Calculated properties

Q: What does r²SCAN+rVV10 give for F6IrNa2 (P-31m, No. 162) (7.5 GPa) (remark: doubtful: the run may have ended in a false, metastable or unconverged electronic or spin state)?
A: The calculated band gap is 0.00 eV.

Q: What does r2SCAN meta-GGA give for Cs2F5Mn (P4/mmm, No. 123) (biaxial ε∥ = +1.5%, (001) plane) (remark: not the ground state)?
A: The calculated band gap is 0.67 eV.

Q: What does HSE06 hybrid DFT give for Ge4Zn2O4Br3Cl (P1) (at 4 GPa)?
A: The calculated band gap is 2.98 eV.

Task: estimate the M06-SX result for C2F6Zn (P21/c, No. 14) (2 GPa).
Answer: calculated band gap 6.47 eV

Task: estimate the DFT (PBEsol) result for Sr4Ir4Ga2SiGe (I4mm).
Answer: calculated band gap 0.00 eV

Q: What does r²SCAN+rVV10 give for Sr2CoAuIn4 (Amm2)?
A: The calculated band gap is 0.00 eV.

Task: estimate the r2SCAN meta-GGA result for CsF6HgLi (P-31c, No. 163).
Answer: calculated band gap 0.00 eV

Q: What does DFT (PBEsol) give for HgO8Pd4 (R-3m, No. 166)?
A: The calculated band gap is 0.00 eV.

Q: What does HSE06+D3(BJ) give for S2Se4Sn2Ta (C2/m, No. 12) ([010], [100] shear strain component = +2.25%)?
A: The calculated band gap is 0.00 eV.

Task: estimate the r²SCANh result for kesterite Cu2S4SnZn.
Answer: calculated band gap 1.25 eV

Q: What does DFT (PBEsol) give for GdO4W (Cmmm, No. 65)?
A: The calculated band gap is 0.00 eV.

Q: What does DFT (PBEsol) give for Ga3N2Y3Zn2 (R-3m, No. 166)?
A: The calculated band gap is 0.00 eV.

Q: What does DFT (PBEsol) give for ordered Zn2SnS1.5Se1.5 (Cm, No. 8)?
A: The calculated band gap is 0.81 eV.

Task: estimate the HSE12s result for Fe2Pb3Rh8SnZn2 (I4/mmm, No. 139) (-1.6% [001] uniaxial strain).
Answer: calculated band gap 0.00 eV

Task: estimate the HSE06 hybrid DFT result for In3Ga2P2As3 (Imm2) (-3.6% biaxial strain in the (010) plane, other dimensions held).
Answer: calculated band gap 1.33 eV

Task: estimate the N12 result for MgRh4TiZn2 (P4/mmm, No. 123) (P4/mmm ordered phase, 67% dissimilar pairs).
Answer: calculated band gap 0.00 eV

Task: estimate the optB88-vdW result for WGe2 (Fddd) (on the lattice of TiGe2).
Answer: calculated band gap 0.00 eV

Q: What does HSE06 hybrid DFT give for CoPSe (P21/c, No. 14) (6 GPa)?
A: The calculated band gap is 0.93 eV.

Task: estimate the AM05 result for B4P3As (I-42m) (-3% uniaxial strain along [001]).
Answer: calculated band gap 0.58 eV

Experimentally, unstrained CSi (4H, P63mc) has a band gap of 3.1 eV (298 K).
Task: estimate the r2SCAN meta-GGA result for 87R-CSi (biaxial ε∥ = -1.2%, (11-20) plane).
Answer: calculated band gap 2.22 eV

Q: What does PBEsol+DMFT give for CuFe4Hf5 (P4/mmm, No. 123)?
A: The calculated band gap is 0.00 eV.

Measurements on Ga0.25Al0.75N (alloy, wurtzite, P63mc) find a band gap of 5.25 eV (film, 300 K, deep-UV photoluminescence).
Task: estimate the vdW-DF result for ordered Ga0.25Al0.75N (R3m, No. 160).
Answer: calculated band gap 3.08 eV

Q: What does HSE06 hybrid DFT give for CuGa2Te4 (Fmm2, No. 42)?
A: The calculated band gap is 0.00 eV.

Q: What does HSE06 hybrid DFT give for ordered Hf0.2Ti0.8N (I4/mmm, No. 139) (+0.75% [110] uniaxial strain)?
A: The calculated band gap is 0.00 eV.

Q: What does HSE06 hybrid DFT give for HfZr3O8 (I-42m)?
A: The calculated band gap is 5.69 eV.

Task: estimate the r2SCAN meta-GGA result for TiPd3 (Pmmn) (+3% biaxial strain in the (001) plane).
Answer: calculated band gap 0.00 eV

Task: estimate the DFT (PBEsol) result for ordered Ba0.25Sr0.5Ca0.25MgCoSn2 (I4/mmm, No. 139) (constrained to the BaSr2CaMg4Co4Ga8 lattice).
Answer: calculated band gap 0.00 eV

Q: What does r2SCAN meta-GGA give for Ca2IrAlO6 (C2/m)?
A: The calculated band gap is 0.00 eV.

Task: estimate the DFT (PBEsol) result for Hg3Se2Te (Cmc21, No. 36) (under uniaxial strain of -3% in the [001] direction, other dimensions fixed).
Answer: calculated band gap 0.00 eV

Q: What does MS2 give for As2AuSrZn (I-4m2, No. 119)?
A: The calculated band gap is 0.00 eV.

Q: What does HSE06 hybrid DFT give for B6PBi3Sb2 (P3m1) (+1.6% uniaxial strain along [1-100])?
A: The calculated band gap is 0.44 eV.

Task: estimate the r2SCAN meta-GGA result for CdLa2NiO6 (R3, No. 146) (R3 ordered phase, 71% dissimilar pairs).
Answer: calculated band gap 1.74 eV